Calculated properties

r2SCAN+U and HSE06 run on VSiO3 in C2/c finished: electronic permittivity = 3.39, ionic permittivity = 3.05, refractive index = 1.84, birefringence = 0.093, reflectance below the gap = 0.088, electronic polarisability = 5.57 Å³ per formula unit
HSE06 hybrid DFT run on calcium orthoborate in R-3c finished: electronic permittivity = 2.90, refractive index = 1.70, birefringence = 0.108, reflectance below the gap = 0.068, electronic polarisability = 11.7 Å³ per formula unit
HSE06 hybrid DFT run on Gd3Lu13O24 in C2 finished: electronic permittivity = 3.66, refractive index = 1.91, birefringence = 0.002, reflectance below the gap = 0.098, electronic polarisability = 63.8 Å³ per formula unit
HSE06 hybrid DFT run on CuAuAl2Te4 in I-4 finished: electronic permittivity = 8.52, refractive index = 2.92, birefringence = 0.021, reflectance below the gap = 0.240, electronic polarisability = 38.6 Å³ per formula unit
r2SCAN meta-GGA run on Be2(BO3)F in R-3c finished: electronic permittivity = 2.21, ionic permittivity = 1.89, refractive index = 1.49, birefringence = 0.112, reflectance below the gap = 0.038, electronic polarisability = 4.88 Å³ per formula unit
r2SCAN meta-GGA run on cubic double perovskite BYNO (remark: has imaginary modes) finished: electronic permittivity = 4.43, refractive index = 2.10, birefringence = 0.000, reflectance below the gap = 0.127, electronic polarisability = 19.3 Å³ per formula unit, highest polar longitudinal frequency = 705 cm-1
HSE06 hybrid DFT run on Ca3(BH4)3(BO3) in Cmc21 finished: electronic permittivity = 2.78, refractive index = 1.67, birefringence = 0.017, reflectance below the gap = 0.063, electronic polarisability = 18.7 Å³ per formula unit
r2SCAN and r2SCAN+rVV10 run on MgCdSe2 in I-42d finished: electronic permittivity = 5.15, ionic permittivity = 2.84, refractive index = 2.27, birefringence = 0.000, reflectance below the gap = 0.151, electronic polarisability = 15.0 Å³ per formula unit
HSE06 hybrid DFT run on barium oxide in P63/mmc finished: electronic permittivity = 3.76, refractive index = 1.94, birefringence = 0.017, reflectance below the gap = 0.102, electronic polarisability = 4.81 Å³ per formula unit; vs experimental value: BaO (Fm-3m): electronic permittivity 3.9 (square of refractive index), refractive index 1.9 (300 K, over 400-700 nm)
HSE06 hybrid DFT run on Li4Al3Ge3O12Br in P-43n finished: electronic permittivity = 2.49, refractive index = 1.58, birefringence = 0.000, reflectance below the gap = 0.050, electronic polarisability = 25.7 Å³ per formula unit
r2SCAN and r2SCAN+rVV10 run on LaAgTeS in R-3m finished: electronic permittivity = 7.95, ionic permittivity = 7.36, refractive index = 2.82, birefringence = 0.003, reflectance below the gap = 0.227, electronic polarisability = 18.5 Å³ per formula unit
HSE06 hybrid DFT run on AgAlGeSe4 in I-4 finished: electronic permittivity = 6.21, refractive index = 2.49, birefringence = 0.022, reflectance below the gap = 0.183, electronic polarisability = 27.0 Å³ per formula unit
r2SCAN+U and HSE06 run on CoVO3 in P-1 finished: electronic permittivity = 5.74, ionic permittivity = 13.0, refractive index = 2.40, birefringence = 0.293, reflectance below the gap = 0.169, electronic polarisability = 7.36 Å³ per formula unit
HSE06 hybrid DFT run on ZnAlPSe in R3m finished: electronic permittivity = 6.62, refractive index = 2.57, birefringence = 0.027, reflectance below the gap = 0.194, electronic polarisability = 13.4 Å³ per formula unit
r2SCAN+U+rVV10 and HSE06 run on manganese(II) bromide in R-3m finished: electronic permittivity = 3.65, ionic permittivity = 3.51, refractive index = 1.91, birefringence = 0.154, reflectance below the gap = 0.098, electronic polarisability = 9.05 Å³ per formula unit
HSE06 hybrid DFT run on rock-salt PbSe in Fm-3m finished: electronic permittivity = 16.6, refractive index = 4.08, birefringence = 0.000, reflectance below the gap = 0.367, electronic polarisability = 11.6 Å³ per formula unit; vs experimental value: electronic permittivity 22.9, refractive index 4.49 (at 25000 nm)
HSE06 hybrid DFT run on KNd2CuS4 in Cmcm finished: electronic permittivity = 5.47, refractive index = 2.34, birefringence = 0.198, reflectance below the gap = 0.161, electronic polarisability = 28.2 Å³ per formula unit
r2SCAN and r2SCAN+rVV10 run on SrBiAlS4 in P21/m (remark: has imaginary modes) finished: electronic permittivity = 6.40, refractive index = 2.53, birefringence = 0.178, reflectance below the gap = 0.188, electronic polarisability = 26.0 Å³ per formula unit, highest polar longitudinal frequency = 516 cm-1
HSE06 hybrid DFT run on Ba3NiTa2O9 in P-3m1 finished: electronic permittivity = 4.34, refractive index = 2.08, birefringence = 0.015, reflectance below the gap = 0.123, electronic polarisability = 25.6 Å³ per formula unit
r2SCAN meta-GGA run on Ca2SnO4 in Imma finished: electronic permittivity = 3.40, ionic permittivity = 5.99, refractive index = 1.84, birefringence = 0.094, reflectance below the gap = 0.088, electronic polarisability = 10.9 Å³ per formula unit
HSE06 hybrid DFT run on SrNiP2O7 in P21/c finished: electronic permittivity = 2.74, refractive index = 1.66, birefringence = 0.021, reflectance below the gap = 0.061, electronic polarisability = 12.1 Å³ per formula unit
r2SCAN meta-GGA run on CaAl12Si4O27 in P-3 finished: electronic permittivity = 3.06, ionic permittivity = 8.44, refractive index = 1.75, birefringence = 0.000, reflectance below the gap = 0.074, electronic polarisability = 37.9 Å³ per formula unit
r2SCAN meta-GGA run on t-aluminum fluoride finished: electronic permittivity = 1.85, ionic permittivity = 2.80, refractive index = 1.36, birefringence = 0.003, reflectance below the gap = 0.023, electronic polarisability = 2.46 Å³ per formula unit; vs experimental value: AlF3 (R-3c): refractive index 1.38 (average index)
HSE06 hybrid DFT run on Ba2ScAlS5 in Cmc21 finished: electronic permittivity = 4.90, refractive index = 2.21, birefringence = 0.085, reflectance below the gap = 0.143, electronic polarisability = 30.2 Å³ per formula unit
r2SCAN and HSE06 run on Gd2Ti2O7 in C2/m finished: electronic permittivity = 3.67, ionic permittivity = 10.2, refractive index = 1.92, birefringence = 0.049, reflectance below the gap = 0.099, electronic polarisability = 18.8 Å³ per formula unit; vs experimental value: Gd2Ti2O7 (Fd-3m): refractive index 2.34 (film, approximate)
HSE06 hybrid DFT run on La2SF4 in P42/mnm finished: electronic permittivity = 3.65, refractive index = 1.91, birefringence = 0.001, reflectance below the gap = 0.098, electronic polarisability = 12.5 Å³ per formula unit
r2SCAN meta-GGA run on cubic perovskite cesium magnesium fluoride finished: electronic permittivity = 2.37, ionic permittivity = 4.71, refractive index = 1.54, birefringence = 0.000, reflectance below the gap = 0.045, electronic polarisability = 5.53 Å³ per formula unit
HSE06 hybrid DFT run on BaMgCr2O8 in P-3m1 finished: electronic permittivity = 3.03, refractive index = 1.74, birefringence = 0.103, reflectance below the gap = 0.073, electronic polarisability = 17.9 Å³ per formula unit
HSE06 hybrid DFT run on CrZrF6 in I4/mmm finished: electronic permittivity = 2.05, refractive index = 1.43, birefringence = 0.003, reflectance below the gap = 0.031, electronic polarisability = 8.63 Å³ per formula unit
HSE06 hybrid DFT run on Ca2ZnAs2 in Cmc21 finished: electronic permittivity = 8.77, refractive index = 2.96, birefringence = 0.037, reflectance below the gap = 0.245, electronic polarisability = 20.4 Å³ per formula unit
HSE06 hybrid DFT run on barium ytterbium niobate in Fm-3m finished: electronic permittivity = 4.27, refractive index = 2.07, birefringence = 0.000, reflectance below the gap = 0.121, electronic polarisability = 18.4 Å³ per formula unit
HSE06 hybrid DFT run on YInTe3 in Ama2 finished: electronic permittivity = 7.23, refractive index = 2.69, birefringence = 0.434, reflectance below the gap = 0.210, electronic polarisability = 30.4 Å³ per formula unit